Simulation summary

Within WC, Ni$_6$Pt$_2$PdMn$_3$ (C2/m, #12) is found to have a magnetic moment of 1.20 μB/atom.

Ag$_2$Au (C2/m, #12) (under biaxial strain of -2.25% in the (001) plane) was studied in CHGNet 0.3.0 (machine-learned potential), where its minimum optical phonon frequency ω$_{min}$ at the Γ point (imaginary modes negative) equals 40.22 cm^-1.

CoIn (Pm-3m) was studied in WC, where its magnetic moment equals 0.22 μB/atom.

Cu$_3$Ca$_2$Sb (R$\bar{3}$m, #166) was studied in PBEsol, where its minimum optical phonon frequency ω$_{min}$ at the Γ point (imaginary modes negative) equals 99.02 cm^-1, its ab-plane electron-phonon resistivity at 300 K equals 40.60 μΩ-cm, its e-ph resistivity at 300 K (I ∥ c) equals 15.92 μΩ-cm, its electron-phonon coupling parameter equals 0.376 and its mean free path l$_e$ of conduction electrons at 300 K equals 6.444 nm.

Rh$_3$MgB (Pm$\bar{3}$m, #221) was studied in LDA, where its bulk elastic modulus equals 213 GPa.

ordered Sn$_{0.5}$Ge$_{0.5}$O$_2$ (I4$_1$md, #109) was studied in GAM, where its one-third of the trace of the high-frequency dielectric tensor equals 4.276 and its static refractive index n(0) averaged over directions equals 2.068.

Within PET-MAD-S 1.6 (machine-learned potential), Cd$_3$Hg$_2$S$_2$Te$_3$ (Imm2, #44) is found to have a G$_{VRH}$ of 12.59 GPa, a Hill Young's modulus E$_H$ of 34.51 GPa, a polycrystalline Poisson's ratio ν (Hill average) of 0.371, a longitudinal sound speed in the polycrystalline material of 3.119 km s⁻¹, a polycrystalline transverse sound velocity of 1.413 km s⁻¹ and a Debye temperature Θ$_D$ from the average sound velocity of 150.6 K.

Within r²SCAN, BiPO4 (Cmcm) (at 8 GPa) is found to have a minimum optical phonon frequency ω$_{min}$ at the Γ point (imaginary modes negative) of -30.42 cm^-1, a one-third of the trace of the high-frequency dielectric tensor of 4.039 and a static refractive index n(0) averaged over directions of 2.010.

Within r2SCAN+D3(BJ), SiH3Cl (Cmc21) (at 4 GPa) (remark: without LO-TO splitting) is found to have a highest-frequency Γ mode without LO–TO splitting of 2379 cm^-1.

Within r²SCAN, AuAlS2 (I-42d) is found to have a minimum optical phonon frequency ω$_{min}$ at the Γ point (imaginary modes negative) of -50.47 cm^-1.

ScGdO$_2$ (R$\bar{3}$m, #166) (at a pressure of 4 GPa) was studied in optB86b-vdW+U, where its largest single-site spin moment (m$_{max}$) equals 6.844 μB.

YLaS$_2$ (P4/mmm, #123) was studied in SOGGA11, where its minimum optical phonon frequency ω$_{min}$ at the Γ point (imaginary modes negative) equals 86.02 cm^-1.

Ca$_4$PBiCl$_2$ (P2/m, #10) was studied in r2SCAN+D3(BJ)-ATM, where its directional harmonic mean hole mass ⟨1/m$_h$*⟩⁻¹ equals 0.441 m₀ and its highest phonon frequency at q = 0 for the cell used in the calculation equals 266.4 cm^-1.

Within HSE06, Cu$_3$NaO$_2$ (P2, #3) is found to have a calculated E$_g$^dir of 2.388 eV.

Within r2SCAN+D4, ordered CdSe$_{0.25}$Te$_{0.75}$ (Pmm2, #25) is found to have an E$_{form}$ of -0.58 eV/atom.

Within PET-MAD-S 1.6 (machine-learned potential), PdTaGeSi (Pmn2$_1$, #31) (remark: without LO-TO splitting) is found to have a highest-frequency Γ mode without LO–TO splitting of 392 cm^-1.

RbKH$_2$I$_4$ (I422, #97) was studied in BEEF-vdW, where its polycrystalline transverse sound velocity equals 1.169 km s⁻¹ and its Debye temperature Θ$_D$ from the average sound velocity equals 114.1 K.

Ga$_6$ScHf$_2$La$_3$ (Cmmm, #65) was studied in BLYP (remark: doubtful: it includes the strain energy of another functional's geometry), where its E$_{form}$ equals -0.38 eV/atom.

Within vdW-DF-cx, MoNb$_2$ZrS$_8$ (P3m1, #156) is found to have a magnetic moment of 0.00 μB/atom.

Within TASK, Al$_2$BiLaO$_6$ (Imm2, #44) (remark: doubtful: the result may owe much to the strain of another method's geometry) is found to have a calculated band-gap energy of 4.61 eV.

Within PET-OMAD-S (machine-learned potential), Ga$_2$LiRbS$_4$ (I$\bar{4}$, #82) (under biaxial strain of +2% in the (100) plane) (remark: without LO-TO splitting) is found to have a highest-frequency Γ mode without LO–TO splitting of 354 cm^-1.

Ta$_2$MgS$_6$ (C2/m, #12) was studied in MS0, where its conduction-band effective mass equals 1.29 m₀.

NbTiN2 (Pmc21) was studied in HSE06, where its D(E) averaged from about 0.2 eV below to about 0.2 eV above E$_F$ equals 0.437 states/eV per atom.

Within HSE06, BiLa$_4$AsSb$_2$ (P2/m, #10) is found to have a mean atomic volume of 33.9 Å³/atom.

Within PBEsol, AgNaS (F$\bar{4}$3m, #216) is found to have a minimum optical phonon frequency ω$_{min}$ at the Γ point (imaginary modes negative) of 102.4 cm^-1.

AlZnAu$_2$Li (P3m1, #156) was studied in r²SCAN, where its out-of-plane (c-axis) ρλ product equals 8.564 10⁻¹⁶ Ω m².

Ca$_4$Ba$_2$P$_2$SbAs (I4mm, #107) was studied in SCAN, where its mean atomic volume equals 37.4 Å³/atom.

BaCaOS (P63mc) was studied in SevenNet-l3i5 (machine-learned potential), where its minimum optical phonon frequency ω$_{min}$ at the Γ point (imaginary modes negative) equals 41.84 cm^-1.

Within revTPSS, B2 NiAl (Pm-3m) (-2% uniaxial strain along [110]) is found to have a D(E) averaged from about 0.2 eV below to about 0.2 eV above E$_F$ of 0.411 states/eV per atom, an average Fermi velocity of 7.010 10⁵ m/s, an E$_{strain}$ of 4.046 meV/atom and a uniaxial stress (tension positive) of -5.191 GPa.

h-boron nitride (P6$_3$/mmc, #194) (+1.2% shear deformation between [11$\bar{2}$0] and [0001]) was studied in GFN1-xTB (tight binding), where its calculated E$_g$^dir equals 4.007 eV. When BN (hexagonal layered, P63/mmc) is measured, the smallest direct gap is 6.36 eV (film, 300 K, photocurrent excitation spectroscopy).

PbOsNbLi (F$\bar{4}$3m, #216) was studied in HSE03, where its conduction-band effective mass equals 0.44 m₀.

Within PBEsol, Zn$_2$BaSb (P4mm, #99) (remark: without LO-TO splitting) is found to have a highest-frequency Γ mode without LO–TO splitting of 160 cm^-1.